DFT-r2SCAN predicts that the (100) face of ZrS2 in P21/m (film 19.2 angstroms in thickness) has a VBM depth below vacuum of 6.29 eV. In experiments on ZrS2 (P-3m1), the ionisation energy is 6.9 eV (single crystal, (001) face, photoemission threshold).
r2SCAN+SOC predicts that the (010) surface of Ba2CN2Br2 in C2/m (11.5 Å film) has a VBM depth below vacuum of 4.69 eV.
rSCAN predicts that a freestanding sheet of Hf2SnS5Se has a VBM depth below vacuum of 6.67 eV.
HISS predicts that a sheet of Hf2TiSnS8 in C2/m (1 layer) has a VBM depth below vacuum of 7.43 eV.
DFT-PBEsol gives the (110) surface of Ni2P2O7 in C2/m (14.9 Å film) (remark: not the ground state) a VBM depth below vacuum of 6.41 eV.
DFT-PBEsol gives the (11-20) surface of SrIn2N2 in P63/mmc (7.0 Å film) a VBM depth below vacuum of 3.38 eV.
MS2 predicts that the (100) face of ordered Mg0.5Cd0.5Te in Pmn21 (film 11.4 angstroms in thickness) has a VBM depth below vacuum of 5.77 eV.
DFT-r2SCAN gives the (100) surface of Cs4PtO4 in I4/m (8.5 Å film) a VBM depth below vacuum of 1.89 eV.
DFT-r2SCAN gives the (100) face of CaYSe2F in P4/nmm (film 7.9 angstroms in thickness) a VBM depth below vacuum of 5.11 eV.
DFT-PBEsol predicts that the (110) face of AgBi3O4Br2 in Amm2 (film 5.9 angstroms in thickness) has a VBM depth below vacuum of 5.12 eV.
HSE06+D3(BJ) gives a freestanding sheet of ZrSnSSe3 in Pmn21 (1 layer thick) (remark: doubtful: this k-mesh is coarse for a metal) a VBM depth below vacuum of 6.49 eV.
DFT-PBEsol gives the (100) face of Cs2RbMnO4 in Imm2 (film 15.7 angstroms in thickness) a VBM depth below vacuum of 2.66 eV.